Compound	Symmetry	measured	Functional	Remark	Result
rock-salt KCl	Fm-3m	band gap = 8.5 eV	PBE0	-	calculated E_g^dir 7.16 eV
cattierite (cobalt disulfide)	-	volume = 14.16 Å³/atom (295 K, diffraction)	PBEsol	-	cell volume per atom 13 Å3/atom
magnesium chromite	Cmcm, no. 63	MgCr2O4 (Fd-3m): volume = 10.33 Å³/atom (diffraction)	B3LYP	-	cell volume per atom 10 Å3/atom
lithium metal	Im3̄m, no. 229	bulk modulus = 11.6 GPa (300 K)	PBEsol, Reuss's bound at 300 K, on the crystal relaxed again in that	-	bulk elastic modulus 12 GPa
niningerite (magnesium sulfide)	-	formation enthalpy = -347 kJ/mol (298 K)	optB86b-vdW	-	heat of formation -1.6 eV atom⁻¹
SbTeI	C2/m	a = 13.698, b = 4.229, c = 9.191 Å (monoclinic, single crystal, single-crystal XRD, on the paper's own axes)	SCAN	-	unit-cell edge length a 14.271 Å; b lattice parameter 4.265 Å; length of lattice vector c 9.496 Å; β 129.87 °
pyrochlore Cd₂O₇Re₂	-	-	RPBE	-	heat of formation -1.2 eV atom⁻¹
C15 GdPt₂	-	formation enthalpy = -299.9 kJ/mol, or -1.036 eV/atom (powder, direct synthesis calorimetry)	HSEsol	-	heat of formation -1.2 eV atom⁻¹
KPb2Cl5	P21/c	-	SCAN	it relaxed far from the starting structure	unit-cell edge length a 8.828 Å; b lattice parameter 7.963 Å; length of lattice vector c 12.465 Å; β 89.81 °
Hg₂Pt	P4/mmm, no. 123	formation enthalpy = -5.5 kcal/mol	r2SCAN+rVV10	-	heat of formation -0.1 eV atom⁻¹
ytterbium titanate	Fd3̄m, no. 227	volume = 11.68 Å³/atom (diffraction)	r²SCAN	-	cell volume per atom 11 Å3/atom
Mn₃O₈Ta₂	I4₁/a, no. 88	a = 11.273 Å (tetragonal anion-deficient fluorite-related, 300 K, powder neutron diffraction)	HSE06	-	unit-cell edge length a 11.273 Å; length of lattice vector c 9.817 Å